compound, symmetry, case, measured, theory, remark, result
Y2TaNbO8, C2, -, -, DFT (PBEsol), -, computed largest eigenvalue gap in the neighborhood of the Fermi level 3.605 eV; computed occupied-unoccupied gap 3.605 eV
ZrTiTe2Se2, -, 2D sheet, -, DFT-LDA, doubtful: it includes the strain energy of another functional's geometry, E_mix (reference: ZrTiSe4 and ZrTiTe4 sheets of the same type) 7.221 meV/atom
SnGeC2, -, 2D sheet, -, PBE+D3(BJ), -, computed largest eigenvalue gap in the neighborhood of the Fermi level 1.691 eV; computed occupied-unoccupied gap 1.691 eV
BiSbTe2, No. 156, "neutral Te-on-Sb antisite (TeSb) (site 3 of 3), 36-atom cell, chemical potentials of the pure elements", -, DFT-LDA, doubtful, formation enthalpy 0.09 eV
Ti4FeCo5Ga2, No. 38, -, -, DFT (PBEsol), -, mean density of states in a window of roughly ±0.4 eV centred on E_F 1.243 states/eV per atom; near-E_F spin polarization -10.22 %; highest spin magnetic moment among all atomic sites 1.852 μ_B
TiPd2Te4Se2, No. 156, "2D sheet, layer count 1", -, PBE+D3(BJ), -, cleavage energy E_cl 0.79 J m⁻²
Nb2AlC MAX phase, P63/mmc, "(11-20) surface, 6.2 Å film", -, DFT (PBEsol), doubtful: it includes the strain energy of another functional's geometry, surface energy 2.94 J m⁻²
Se, No. 5, -, "Se (amorphous): shear modulus 3.69 GPa (derived from measured elastic constants), Young's modulus 10 GPa, Poisson's ratio 0.315 (ultrasonic sound velocity), longitudinal speed of sound 1.83 km/s, transverse speed of sound 0.96 km/s (290 K); Se (phase not stated): Debye temperature 150 K (low-temperature value)", MACE-MPA-0+D3(BJ) (machine-learned potential), doubtful: it relaxed to a cell whose proportions differ from the given one's by over 8%, G_H 7.23 GPa; Hill-averaged Young's modulus 19.41 GPa; ν_H 0.343; longitudinal acoustic velocity (polycrystalline average) 2.575 km/s; isotropic aggregate V_S 1.258 km/s; θ_D from elastic constants 137.4 K
SnSiO4, No. 4, -, -, SevenNet-0+D3(BJ) (machine-learned potential), doubtful: it relaxed to a cell whose proportions differ from the given one's by over 8%, θ_D from elastic constants 313.2 K
RuNiSi4, No. 12, "(100)-oriented surface, film thickness 18.6 Å", -, DFT (PBE), doubtful: it includes the strain energy of another functional's geometry, surface energy 1.16 J m⁻²
PtP2SnSe6, No. 5, -, -, DFT (r2SCAN), -, electron band mass 0.56 m_e
CoAl2O4, Fd-3m, -, "ordered moment 1.9 μB (spinel, for Co, 3 K, neutron powder diffraction)", mBJ, -, highest spin magnetic moment among all atomic sites 2.764 μ_B